With HSE06 (relaxed in HSE06) + transition-state theory with r²SCAN prefactors, we obtain for interstitial H in amorphous InGaZnO4 of low density (5.53 g/cm³) (168-atom sample no. 6) (remark: a learned potential made the glass; the activation energy is too high, to judge by measurements) a log₁₀ D_eff (cm² s⁻¹) at 100 °C, accounting for trapping in charge state -1, with the Fermi level at the conduction-band minimum of -19.9, a log₁₀ D_eff (cm² s⁻¹) at 200 °C, accounting for trapping in charge state -1, with the Fermi level at the conduction-band minimum of -16.3, a log₁₀ D_eff (cm² s⁻¹) at 300 °C, accounting for trapping in charge state -1, with the Fermi level at the conduction-band minimum of -14.0 and a log₁₀ D_eff (cm² s⁻¹) at 400 °C, accounting for trapping in charge state -1, with the Fermi level at the conduction-band minimum of -12.4.
Calculations on a Ga vacancy in cubic GaP (charge -1, spin 1, about C3v symmetry, nucleus: P with 4 Ga at 2.36 to 2.39 Å, 3.91 Å from the atom with the most spin, mean of 6 alike) with HSE06 hybrid DFT yield a Voronoi spin population of the atom of 0.039 electrons, a s-projected spin magnetization within the atom's PAW sphere of 0.002 electrons and a p-orbital spin population in the atom's PAW sphere of 0.024 electrons.
Calculations on the etch step *OH + *OH → *O + H2O(g) (H2O forming from OH and a neighbouring OH; once the site has reacted with 2 HBr) on bare MgO(100) slab (1.41 nm² cell) with HSE06-D3(BJ)//r²SCAN+rVV10 (remark: not checked against measurements; the initial surface may have a lower form) yield a reaction energy for infinitely separated products of 1.88 eV and a reaction energy (to the adsorbed products, before desorption) of 0.71 eV.
Calculations on the reaction Ru(CH3)(CO)2* → Ru(CO)2* + CH3* on Ru(0001) with optB88-vdW//rev-vdW-DF2 (remark: this method puts whole depositions too far uphill) yield a reaction energy for separately adsorbed reactants and products of -0.28 eV.
With rev-vdW-DF2, we obtain for Cl adlayer on the mixed Hf/N-terminated HfN(100) surface (1.03 nm² cell) (remark: the program warned about an electronic state) a work function Φ at 4.9 nm⁻² of 5.54 eV, a mean Bader partial charge summed over each adsorbate, at 4.9 adsorbates per square nanometer of -0.63 e, a work function Φ at 6.8 nm⁻² of 5.68 eV, a mean Bader partial charge summed over each adsorbate, at 6.8 adsorbates per square nanometer of -0.60 e, a work function Φ at 7.8 nm⁻² of 5.81 eV and a mean Bader partial charge summed over each adsorbate, at 7.8 adsorbates per square nanometer of -0.59 e.
Calculations on Ni in place of one Rh atom 0.2 Å below the Al/Rh-terminated RhAl(110) surface with rev-vdW-DF2 (remark: this method missed its lab check on pure metals) yield a substitution energy relative to bulk Rh and ferromagnetic bulk Ni of 0.74 eV and a ΔE_seg (this site minus the equivalent site at 4.3 Å depth) of -0.34 eV.
Calculations on antipolar orthorhombic (Pbca) ZrO2 with Al on 6.25% of the cation sites, Y on 6.25% of the cation sites and compensating vacancies on 3.12% of the O sites (stress-free, one quasi-random Zr28Al2Y2O62 cell) with DFT (PBEsol) (remark: not checked against measurements; a more distorted form of the stress-free polar phase is lower) yield an energy relative to the polar orthorhombic Pca2_1 phase of -17.4 meV per formula unit.
With DFT (PBEsol), we obtain for Ca2Ni3Ge2 (Pmma, orthorhombic) (r2SCAN structure, axes b < c < a) a mean Fermi velocity v_F of 3.44 ×10⁵ m/s.
With rev-vdW-DF2, we obtain for CH adsorbed on the W (110) facet (remark: this method missed its lab check) a ΔE_f [CH4(g)/H2(g) reference] of -0.11 eV.
Calculations on the reaction [C11H19O2]* + HfCl4 → Cl* + [C11H19O2]HfCl3 at a full inhibitor layer of 2,2,6,6-tetramethyl-3,5-heptanedione (enol) (bound by Hthd + NH2* → C11H19O2* + NH3; 1.7 per nm²) on NH2/NH-terminated amorphous Si3N4 (4.3 NH2/nm², 4.3 NH/nm²) (1.16 nm² cell) with rev-vdW-DF2//r²SCAN+rVV10 (remark: not checked against measurements; from a constrained structure, not a true saddle; its edge-sharing tetrahedra may be unusually reactive; one patch of a glass that a learned potential made; the slab has a lower form) yield an apparent barrier (transition state vs. separated reactants) of 2.86 eV and a transition-state energy relative to the adsorbed state of 3.22 eV.
Calculations on gaseous ReOF3 (name: trifluorooxorhenium) with PBE0-D3(BJ)//ωB97X-D3(BJ) (remark: the singlet is spin-contaminated, so the true gap may differ much) yield an electronic energy of the singlet state with respect to the triplet state of 0.25 eV.
Calculations on a Si dangling bond with three Si back-bonds near the SiO2/Si0.75Ge0.25(001) interface, the Si0.75Ge0.25 strained to Si (0.8 Å into the Si0.75Ge0.25 from interface 2, total charge -1, reaction: Si-H + H in a bond of the channel → bare Si + H2) with HSE06 hybrid DFT (remark: one path at one site in one model; the bonds that change differ from those named; the reactants have a lower arrangement; this method missed its lab check) yield an energy of the initial state relative to the neutral dangling bond alone, H2 in the gas and an electron at the conduction edge of Si0.75Ge0.25 of 0.10 eV.
With LAK on r²SCAN geometries, we obtain for an O atom (bonded to 2 In and 1 Ga; 3.94 Å from the defect) at interstitial H (charge -1; as H on metal; nearest metals Zn at 1.7 Å, Ga at 1.7 Å, Zn at 2.8 Å, Zn at 2.9 Å and Ga at 3.1 Å) in non-crystalline In–Ga–Zn oxide with [In]:[Ga]:[Zn] = 5:1:3 (remark: such values missed their lab check; a learned potential made the glass; usually not the lowest form at this charge; includes a lasting rearrangement of the glass) an electric quadrupole coupling constant C_Q of the O-17 nucleus of 5.40 MHz.
With r²SCAN-D4//ωB97X-D3(BJ), we obtain for the gas-phase ion-pair formation e⁻ + tmeda → CH3NCH2CH2N(CH3)2⁺ (rearranged) + CH3⁻ + e⁻ (parent molecule: tetramethylethylenediamine) (remark: not checked against measurements) a thermodynamic threshold (T = 0 K) of 8.00 eV.
With r2SCAN meta-GGA, we obtain for Al5Mo (R-3c, rhombohedral) an a-axis length of 4.9036 Å and a unit-cell parameter c of 26.2122 Å. Experiment gives it a = 4.951, c = 26.23 Å (diffraction).
Calculations on the etch step (*O)Si(OH)3 + H2O(g) + H2O(g) → *OH + H2O(g) + Si(OH)4(g) (H2O breaking the last Si-O back bond, with a second H2O as the proton's relay; once the site has reacted with 1 H2O) on α-quartz SiO2(0001) with 9.7 geminal silanols per nm² (1.44 nm² cell) with HSE06-D3(BJ)//r²SCAN+rVV10 yield a computed pre-reaction bandgap of the thin slab with surface states of 7.48 eV, a slab valence band maximum (VBM) including surface states, relative to vacuum, before reaction of -8.87 eV, a slab conduction band minimum (CBM) including surface states, relative to vacuum, before reaction of -1.38 eV, a computed band gap of the thin slab at the transition state, including surface states of 7.21 eV, a computed E_LUMO − E_HOMO of the reacted thin slab (surface states counted, any gas product removed) of 7.25 eV and a highest occupied orbital energy ε_HOMO of the slab relative to E_vac (post-step, any volatile product removed) of -8.97 eV.